Computed values

Q: What does r2SCAN give for Hg4SeTe3 (space group P-4m2)?
A: The formation enthalpy is -0.21 eV per atom.

Task: estimate the PBEsol result for Ba2ZnO2Cl2 (space group No. 12).
Answer: average volume per atom 22.5 Å³/atom

Task: estimate the HSE06 result for Rb2In2PbSn (space group P4mm) (+1.8% shear strain between [001] and [110]) (remark: doubtful).
Answer: DOS near EF (about ±0.2 eV) 0.163 states/eV per atom

Task: estimate the PBEsol result for magnesium iron hexahydride (space group No. 225) (P = 5 GPa).
Answer: lattice parameter a 6.224 Å, density 3.044 g cm⁻³, average nearest-neighbor distance 1.690 Å, shortest H–X distance (X in the first shell) 1.544 Å, longest H bond length in the first coordination shell 1.544 Å and relative change in volume ΔV/V0 -5.198 %
Measurements on Mg2FeH6 (Fm-3m) at ambient pressure find a density of 2.72 g/cm³. Measurements on Mg2FeH6 (cubic, Fm-3m) at ambient pressure find a = 6.447 Å (powder, diffraction).

Q: What does PET-OMat-S (machine-learned potential) give for Ba3Zn2Sb4 (space group C2/m)?
A: The average volume per atom is 34.5 Å³/atom.

Task: estimate the PBEsol result for gallium antimonate (space group No. 216).
Answer: formation enthalpy -1.28 eV per atom

Task: estimate the SevenNet-l3i5 (machine-learned potential) result for Tl2MoO2S2 (space group C2/c) (on the lattice of K2MoO2S2).
Answer: minimum optical phonon frequency ω_min at the Γ point (imaginary modes negative) 16.67 cm-1

Task: estimate the revPBE0 result for Mg3Zn3S2Se4 (space group No. 8).
Answer: calculated band gap Eg 3.78 eV

Task: estimate the BEEF-vdW result for CsScTe2 (space group P63/mmc).
Answer: mh* (harmonic average over directions) 0.384 m₀, modulus of rigidity (Hill average) 16.06 GPa, VRH-averaged elastic modulus E 40.17 GPa, C11 45.79 GPa and C12 16.89 GPa

Q: What does PET-OMAD-S (machine-learned potential) give for FeNi3Al4 (space group No. 123)?
A: The average volume per atom is 11.6 Å³/atom.

Q: What does MS1 give for TiAg2In (space group No. 99)?
A: The formation enthalpy is -0.09 eV per atom.

Task: estimate the r2SCAN result for KInS (space group No. 11) (+1% equibiaxial strain in (001)).
Answer: static dielectric constant ε0 13.0

Q: What does LDA give for CdCu3O4 (space group No. 160) (remark: doubtful: it includes the strain energy of another functional's geometry)?
A: The formation enthalpy is -0.72 eV per atom.

Q: What does PBEsol give for scheelite-type calcium molybdenum oxide (+3% equibiaxial strain in (110))?
A: The strain energy is 9.061 meV/atom and the average in-plane stress (tensile positive) is 3.657 GPa.

Task: estimate the PBEsol result for silver aluminum disulfide (space group No. 156) (+1.5% equibiaxial strain in (11-20)) (remark: without LO-TO splitting).
Answer: top zone-centre optical mode 438 cm-1

Task: estimate the MACE-MPA-0 (machine-learned potential) result for ordered Ta0.5Nb0.5As2 (space group No. 8) (uniaxial [001] strain of +3%, laterally clamped).
Answer: strain energy 11.39 meV/atom and uniaxial stress σ (positive in tension) 6.506 GPa